Calculated properties

Si(NH₃)H₄ (space group R3m, rhombohedral)
functional: r²SCAN+rVV10
volume: 10.1 Å³ per atom

Zn₂P₂S₆ (space group C2/m, monoclinic)
functional: HSE06
volume: 22.5 Å³ per atom

Ag₃AuTe₂ (space group Pc, monoclinic)
functional: r²SCAN+rVV10
volume: 24.6 Å³ per atom
experiment: Ag3AuTe2 (I4132): volume 23.37 Å³/atom (diffraction)

NaMgP (space group P4/nmm)
functional: r²SCAN
volume: 21.3 Å³ per atom

La₂YScO₆ (space group P2₁/c, monoclinic)
functional: PBE
volume: 14.5 Å³ per atom

Ni₅Al₃Si₂ (space group I4/m, tetragonal)
functional: PBE
volume: 11.7 Å³ per atom

Ra₂BaBr₆ (space group P6̄2m, hexagonal)
functional: r²SCAN+rVV10
volume: 34.9 Å³ per atom

Lu₂Tl (space group P6₃/mmc, hexagonal)
functional: r²SCAN
volume: 26.0 Å³ per atom

RbVCl3 (space group P63/mmc)
functional: HSE06
volume: 26.9 Å³ per atom
experiment: volume 25.77 Å³/atom (diffraction)

Pb₃FeAs₈O₂₄ (space group C2/m, monoclinic)
functional: r²SCAN+U+rVV10
volume: 12.1 Å³ per atom

Cs₂PdSb₂ (space group P4/mmm, tetragonal)
functional: r²SCAN
volume: 43.5 Å³ per atom

NaBaP (space group P-62m)
functional: r²SCAN+rVV10
volume: 28.1 Å³ per atom
experiment: volume 28.37 Å³/atom (diffraction)

xenotime-type LuPO₄
functional: HSE06
volume: 11.6 Å³ per atom
experiment: volume 11.45 Å³/atom (diffraction)

MgH₂F₄ (space group Pnnm, orthorhombic)
functional: r²SCAN+rVV10
volume: 9.9 Å³ per atom

BH₃ (space group P6₃/m, hexagonal)
functional: r²SCAN+rVV10
volume: 9.3 Å³ per atom
experiment: BH3 (P21/c): volume 9.92 Å³/atom (diffraction)

GdTaB3 (space group P21/m)
functional: PBE
volume: 12.5 Å³ per atom